DFT results

When o-hafnium oxide (No. 29) is calculated with PET-MAD-S 1.6 (machine-learned potential), the volume is 11.1 Å³/atom. Experiment gives HfO2 (P21/c) a volume of 11.53 Å³/atom (diffraction).
We ran EAM (force field) on orthorhombic NiPt₂Fe (No. 65) (biaxially strained by +1% in the (001) plane) and found that its energy relative to the unstrained cell is 2.069 meV/atom and its mean in-plane stress, positive in tension is 2.637 GPa.